Simulation summary

lithium nickel germanide LiNi3Ge (R3m) / PET-OMat, quasi-harmonic to first order (on a structure that the potential relaxed and DFT didn't) / mean linear thermal expansion at 300 K by a learned potential 15.6 10⁻⁶/K / mean linear thermal expansion from 300 to 1000 K by a learned potential 16.7 10⁻⁶/K / mean Grüneisen parameter at 300 K by a learned potential 1.99 / thermal expansion along a at 300 K by a learned potential 16.1 10⁻⁶/K / thermal expansion along b at 300 K by a learned potential 16.1 10⁻⁶/K / thermal expansion along c at 300 K by a learned potential 14.5 10⁻⁶/K
ordered CsI2.5Br0.5 (Cm) / DD-RSH-CAM with spin-orbit coupling / calculated band gap 2.95 eV
HoCuS2 (P3m1) / r2SCAN+rVV10 / formation energy -1.62 eV per atom
K2PbO3 (Cmc21) / r2SCAN, averaged at 300 K / mean hole mass 11.40 mₑ
potassium selenide K2Se3 (Cmc21) / PBEsol / volume 29.2 Å³ per atom [experimental value: volume 30.89 Å³/atom (diffraction)]
B2KO6Ta (R-3), temperature: 300 / r2SCAN / share of the heat-carrying phonons' scattering that is by four-phonon collisions at 300 K by the Boltzmann equation in r2SCAN 20 % / free path beyond which half of the heat is carried at 300 K by the Boltzmann equation in r2SCAN 12.1 nm
rubidium chloride RbCl5 (Cm) / r2SCAN+rVV10 / volume 30.3 Å³ per atom
intermetallic CaCu4Be (P-6m2) / r2SCAN / density 5.92 g/cm³ / energy above competing phases 45 meV/atom / cohesive energy 3.65 eV/atom / states at Fermi level 0.32 per eV per atom
intermetallic LuCu5 (F-43m) / r2SCAN / calculated band gap 0.00 eV
intermetallic CaMg2Au (Cmcm) / linear response in PBEsol / electron-phonon coupling λ 0.23
F2ORbSc (P4/mmm) / r2SCAN / static dielectric constant 15.9
magnesium cobalt hydride MgCoH3 (Pm-3m) / PBEsol / formation energy -0.28 eV per atom
lithium boride LiB3 (P4/mbm) / r2SCAN / bulk modulus 117 GPa
osmium boride OsB (I41md) / r2SCAN / density 16.10 g/cm³ / energy above competing phases 84 meV/atom / cohesive energy 7.33 eV/atom / states at Fermi level 0.51 per eV per atom
GeLaRhSi (Cmcm) / PBEsol, fully quasi-harmonic / mean linear thermal expansion at 300 K in the full quasi-harmonic approximation by PBEsol 9.3 10⁻⁶/K
Sc3AlO (P63/mmc) / r2SCAN+rVV10 / volume 16.7 Å³ per atom
Li3Co2Ge2 (R-3m), no spin / r2SCAN / density 5.38 g/cm³ / cohesive energy 3.36 eV/atom / states at Fermi level 0.503 per eV per atom
lithium beryllium antimonide LiBeSb (F-43m) / r2SCAN / electronic permittivity by r2SCAN 11.50
AsF6Sb (Fdd2) / r2SCAN / formation energy -2.37 eV per atom
zirconium fluoride ZrF3 (P63/mcm) / rev-vdW-DF2 / net magnetic moment 0.00 μB per atom
Lu(IO3)(OH)2 (P1) / r2SCAN+rVV10 / formation energy -1.60 eV per atom
calcium lead oxide CaPbO3 (Cmcm) / HSE06 / calculated least direct gap 2.44 eV
barium palladium phosphide Ba2PdP3 (P21/c) / r2SCAN+rVV10 / volume 24.8 Å³ per atom
strontium palladium silicide SrPdSi3 (I4mm) / anisotropic Eliashberg theory in PBEsol / superconducting temperature by anisotropic Eliashberg theory 1.4 K